DFT results

HSE06 gives the point defect Al(Sn) (site 5 of 5) in Y2Rh3Sn5 in No. 4 (1 in 20) an energy of substitution of 0.2 eV. MACE-MPA-0 (machine-learned potential) gives Sr6Te4SSe in No. 12 a formation energy per atom of -1.9 eV per atom. r2SCAN+D3(BJ) predicts that Ag2BC11F10 in Cm (middle pair) has a total magnetization of the cell of 0.000 μB and a largest on-site spin moment of 0.203 μB. PBEsol gives the point defect Zr(Ta) (next to 10 Co and 2 Rh) in Ta3RhCo8 in No. 10 (1 in 6) a DOS near EF (about ±0.4 eV) of 1.109 states/eV per atom. HSE06+D3(BJ) predicts that a 2D form of NbTe5 in No. 63 (2 layers) has an E_vac − EF of 4.2 eV. r2SCAN gives the point defect P(N) (site 2 of 3) in Nb6CN5 in No. 187 (1 in 20) a DOS near EF (about ±0.4 eV) of 0.287 states/eV per atom. r2SCAN-L predicts that CsFeS2O8 in No. 147 (remark: not the ground state) has a largest on-site spin moment of 4.054 μB. When Tl3AsSe3 (R3m) is measured, the volume is 28.50 Å³/atom (diffraction). MACE-MPA-0 (machine-learned potential) predicts that Tl3AsSe3 in No. 160 has a volume of 32 Å³ per atom. PBEsol gives Mg5Zn4 in No. 139 a volume of 18 Å³ per atom. AM05 predicts that NbPtCu4 in No. 216 (remark: doubtful: the average over energy may be far from the value at the Fermi level itself, and can even change the other way) has a DOS near EF (about ±0.4 eV) of 0.489 states/eV per atom. TASK predicts that the neutral point defect V(Pd) in PdSnSe3 in No. 12 (30-atom cell) has a total magnetization of the cell of 2 μB and a largest on-site spin moment of 0.300 μB. LDA predicts that the Fe4Pt3Ni(110) surface in No. 123 (3.8 Å film) has an E_vac − EF of 5.0 eV. PBEsol gives CaMg2P2O8 in No. 147 a single-crystal elastic constant C33 of 125.7 GPa, a single-crystal elastic constant C44 of 26.53 GPa, a Poisson's ratio (Hill) of 0.343, a polycrystalline longitudinal sound velocity of 6.932 km/s, a polycrystalline transverse sound velocity of 3.388 km/s and a ΘD (elastic) of 476.9 K. HSE06 gives Ba5GaSi2 in No. 140 a DOS near EF (about ±0.4 eV) of 0.717 states/eV per atom. r2SCAN predicts that NaZrS2 in R-3m has a formation energy per atom of -1.8 eV per atom. HSE06 predicts that the neutral point defect Au(i) in RbK3Au2P2 in No. 6 (32-atom cell) has a computed maximum gap around the Fermi energy of 1.448 eV and a computed energy of the lowest unoccupied state relative to the highest occupied state of 0.000 eV. r2SCAN gives Hf4Ta3MoGe4 in No. 6 a mass per unit volume of 12.79 g/cm³, a mean distance to the closest neighbouring atom of 2.662 Å, a lattice parameter a of 6.995 Å, a b lattice parameter of 3.597 Å, a cell length c of 8.478 Å and a conventional unit-cell parameter β of 90.04 °. MACE-MPA-0 (machine-learned potential) gives Zr2ZnO in Cmcm a bulk modulus B of 143 GPa. HSE06 predicts that Ba6Mg6AsP5H6 in No. 157 has an excess enthalpy over a mechanical mixture of P3m1 BaMgAsH and P3m1 BaMgPH of 0.387 meV/atom. r2SCAN+D4 gives a neutral Al vacancy (next to 1 As and 3 P) in GaAl3P2As2 in P3m1 (32-atom cell) (remark: doubtful: the moment doesn't fit the electron count, so bands are partly filled on this k-mesh) a total magnetization of the cell of 1.556 μB and a largest on-site spin moment of 0.294 μB. r2SCAN predicts that the neutral point defect V(Ca) in portlandite CaH2O2 (45-atom cell) has a total magnetization of the cell of 2 μB and a largest on-site spin moment of 0.207 μB. PBEsol gives SnGe2N4 in Fd-3m a static relative permittivity of 17. r2SCAN gives Hg2Zn4S3Se3 in No. 156 a computed maximum gap around the Fermi energy of 0.922 eV and a computed energy of the lowest unoccupied state relative to the highest occupied state of 0.922 eV. optB86b-vdW gives a neutral O interstitial in CaZn4Ge3 in P4/mmm (32-atom cell) (remark: doubtful) a DOS near EF (about ±0.4 eV) of 0.204 states/eV per atom. r2SCAN gives the point defect Si(Al) in Mo5RuAgAl in No. 25 (1 in 4) a lattice parameter a of 4.926 Å, a b lattice parameter of 4.968 Å, a cell length c of 4.969 Å, a mean dopant-site bond length (CN = 12) of 2.732 Å and a relative change in mean atomic volume of -0.416 %. HSE06 predicts that a neutral P vacancy in SrLaPSe in R3m (28-atom cell, from the pure elements) (remark: doubtful: it includes the strain energy of another functional's geometry) has a defect formation enthalpy ΔHf of 3.8 eV. PBEsol predicts that the point defect Te(Sb) in famatinite-type Cu3SbSe4 (1 in 4) has an energy of substitution of 0.9 eV. r2SCAN+D3(BJ) gives TiPt3S3Te3Se2 in No. 8 a volume of 22 Å³ per atom. HSE06 gives Ti substituting for Sc (next to 12 Al, 3 La and 1 Sc) in LaSc3Al8 in Cm (1 in 9) an energy of substitution of 1.0 eV. PET-OMat-S (machine-learned potential) gives Sc5Zn4Al in No. 123 a formation energy per atom of -0.4 eV per atom. HSE06 gives the (100) surface of Sn2MnTe4 in C2/m (6.8 Å film) (remark: doubtful) an E_vac − EF of 4.4 eV. vdW-DF3-opt1 gives Au3Sn2Sb2 in C2/m (remark: doubtful: it includes the strain energy of another functional's geometry) a formation energy per atom of -0.1 eV per atom.